First-principles data

compound; space group; system; theory; remark; result
Cu3 Ni1; Pm-3m; O_i defect; DFT (r2SCAN); -; "binding energy (BE) of one additional O atom 0.30 eV; ΔV_rel(O_i) 10.9 Å3; net cell magnetic moment change ΔM for one added O atom 0.00 μB"
Au1 C8 V15; Cm; -; DFT (r2SCAN); -; ΔHf -0.43 eV/atom
Ag1 In1 S5 Zn3; P1; -; hybrid DFT (HSE06); -; "theoretical minimum direct energy gap 2.41 eV; theoretical band gap including spin-orbit coupling 2.40 eV"
Li5 Rh1 Zn2; R-3m; neutral V_Zn defect, in the zinc-rich limit; DFT (r2SCAN); -; formation energy E_f 0.87 eV
Ga3 Hf2 Ni1; Cm; (20-1) face; the study of adsorption in HSE06 (starting from r²SCAN's structures); on one of two sides that nearly tie; H adsorption energy (HSE06) -0.47 eV
Au1 Ca1; Cmcm; -; r²SCAN+rVV10; -; "density 7.95 g cm⁻³; decomposition energy ΔEd (compound minus competing phases) -41 meV/atom; cohesive energy 3.82 eV/atom; DOS at the Fermi level 0.63 per eV per atom"
cadmium diarsenide; I4122; temperature: 300; Boltzmann equation in r²SCAN+rVV10; -; "κl,avg (300 K, phonon BTE, r2SCAN) 3.65 W/(m K); lowest principal lattice thermal conductivity at 300 K from the phonon Boltzmann equation with r2SCAN force constants 2.72 W/(m K); ratio of κL in the most conductive direction to that in the least conductive at 300 K (Boltzmann transport, r²SCAN) 2.02; mean relative phonon linewidth at 300 K (BTE, r2SCAN) 1.80 %; off-diagonal fraction κOD/κL at 300 K (BTE, r2SCAN) 3.00 %"
Ca1 F6 Sn1; R-3; -; a hybrid's calculation of manganese's light (HSE06 ΔSCF on r²SCAN+U's structure, scaled to measurement); -; luminescence energy of divalent manganese 2.333 eV